Simulation summary

Task: estimate the PBE result for a (110) slab of SnO2 (~7 Å thick, outermost Sn replaced by Zr).
Answer: mean nearest-neighbour distance 2.011 Å, thickness excluding van der Waals radii 5.979 Å and substituent–host nearest-neighbor distance in the film 1.966 Å

Q: What does HSE03 give for MoSSe (P-6m2)?
A: The calculated widest band gap in the vicinity of the Fermi level is 0.804 eV and the calculated highest occupied to lowest unoccupied eigenvalue gap is 0.804 eV.
Experimentally, MoSSe (P3m1) has an optical gap of 1.78 eV (film, 1 layer, 0 K, photoluminescence of the neutral exciton).

Q: What does PBE give for the (11-20) surface of Si2CGe (P3m1) (6.8 Å film)?
A: The conduction band minimum below the vacuum level is 4.27 eV.

Task: estimate the PBE result for the (100) face of WGeSi (I4mm) (8.2 Å thick film).
Answer: mean nearest-neighbour distance 2.597 Å, geometric slab thickness excluding atomic radii 6.782 Å and shortest interatomic contact 2.520 Å

Q: What does PBE give for Sn5Ge (P1) (remark: doubtful)?
A: The D(E) averaged from about 0.4 eV below to about 0.4 eV above E_F is 0.106 states/eV per atom.

Task: estimate the PBE result for a neutral Ge vacancy (site 4 of 7) in Ge7Si3 (R3m) (30-atom cell).
Answer: calculated highest occupied to lowest unoccupied eigenvalue gap 0.000 eV

Q: What does r2SCAN give for MoCrAlC (P63mc)?
A: The D(E) averaged from about 0.4 eV below to about 0.4 eV above E_F is 0.676 states/eV per atom.

Task: estimate the PBEsol result for Y3LuO6 (R3) (remark: doubtful).
Answer: hole conductivity effective mass (directional harmonic mean) 2.585 m0

Q: What does PBEsol give for PbSnSSe (Cm)?
A: The lattice parameter along the a axis is 7.248 Å, the unit cell dimension b is 4.185 Å, the lattice parameter c is 7.252 Å, the ρ is 6.997 g cm⁻³, the mean nearest-neighbour distance is 2.923 Å and the average bond length from Se to its 6 closest atoms is 3.001 Å.

Task: estimate the r2SCAN result for the (10-10) surface of TiNbRu4Al2 (R-3m) (6.2 Å film).
Answer: D(E) averaged from about 0.2 eV below to about 0.2 eV above E_F 0.587 states/eV per atom

Task: estimate the PBEsol result for the (001) surface of NaSb (P21/c) (11.0 Å film).
Answer: ionization potential 3.49 eV

Task: estimate the r2SCAN result for the (100) surface of MgCoO2 (Pmn21) (9.8 Å film) (remark: not the ground state).
Answer: conduction band minimum below the vacuum level 3.22 eV

Q: What does r²SCAN+D3(BJ) give for a freestanding sheet of Pb6SnGeI16?
A: The conduction band minimum below the vacuum level is 3.66 eV.

Task: estimate the PBE result for In2PSb (R3m).
Answer: ΔE_f -0.12 eV/atom

Q: What does HSE06@PBE give for a freestanding sheet of SnPbO2 (P4/nmm) (2-layer slab)?
A: The ionization potential is 5.90 eV.

Task: estimate the PBE result for a neutral Se vacancy in a sheet of MnP2GeSe6 (30-atom cell) (remark: doubtful).
Answer: conduction band minimum below the vacuum level 4.59 eV

Task: estimate the PBEsol result for the (11-20) surface of CsBrF6 (R-3) (11.9 Å film).
Answer: ionization potential 8.26 eV

Q: What does PBE give for the (001) face of B20 RuSi (4.7 Å thick film)?
A: The surface energy σ is 2.13 J m⁻².

Task: estimate the MS2 result for Si4C3Ge (Amm2).
Answer: D(E) averaged from about 0.4 eV below to about 0.4 eV above E_F 0.095 states/eV per atom

Task: estimate the PBE result for the (001) surface of MnFe2CoNi2 (P2/m) (12.2 Å film).
Answer: D(E) averaged from about 0.2 eV below to about 0.2 eV above E_F 0.671 states/eV per atom, spin polarization ratio near the Fermi energy -37.43 % and largest local spin magnetic moment μ_spin 3.222 μB

Q: What does PBEsol give for neutral Vac_Te in Cd2TeSe (C222) (-3.6% equibiaxial strain in (110) ∥ cubic {100}, supercell size: 32 atoms)?
A: The calculated widest band gap in the vicinity of the Fermi level is 1.020 eV and the calculated highest occupied to lowest unoccupied eigenvalue gap is 1.020 eV.

Task: estimate the AM05 result for HfZr3O8 (C2/m).
Answer: average volume per atom 12.7 Å3/atom

Task: estimate the PBE result for a (10-10) slab of NbN (~8 Å thick, outermost Nb replaced by Ta).
Answer: vacuum work function 3.96 eV

Q: What does PBEsol give for GaAlB2N4 (P3m1)?
A: The average volume per atom is 8.4 Å3/atom.

Task: estimate the revPBE result for the (010) face of PdAuSn8 (C222) (5.8 Å thick film).
Answer: vacuum work function 4.04 eV

Task: estimate the PBEsol result for the (010) face of SnS (Pnma) (8.0 Å thick film).
Answer: mean nearest-neighbour distance 2.555 Å, geometric slab thickness excluding atomic radii 5.908 Å and shortest interatomic contact 2.509 Å

Task: estimate the r²SCAN+D3(BJ) result for neutral Vac_Ag in BaAgBi (P63/mmc) (relative to the pure elements, supercell of 24 atoms).
Answer: formation enthalpy 0.42 eV

Task: estimate the SevenNet-l3i5 (machine-learned potential) result for LiHg3 (P63/mmc).
Answer: average volume per atom 23.1 Å3/atom

Task: estimate the PBE result for Pb_Ga in GaAl3O6 (R-3) (1-in-4 replacement).
Answer: substitution energy 4.91 eV

Q: What does PBEsol give for Se_S (site 2 of 3) in K3Na3B2S6 (P-1) (1-in-12 replacement)?
A: The calculated widest band gap in the vicinity of the Fermi level is 2.500 eV and the calculated highest occupied to lowest unoccupied eigenvalue gap is 2.500 eV.

Task: estimate the r2SCAN result for the (10-11) face of ilmenite-type KSbO3 (4.5 Å thick film).
Answer: surface energy σ 0.63 J m⁻²

Task: estimate the PBEsol result for the (11-20) surface of InAlO3 (R3c) (5.2 Å film).
Answer: mean nearest-neighbour distance 1.916 Å, geometric slab thickness excluding atomic radii 4.345 Å and shortest interatomic contact 1.838 Å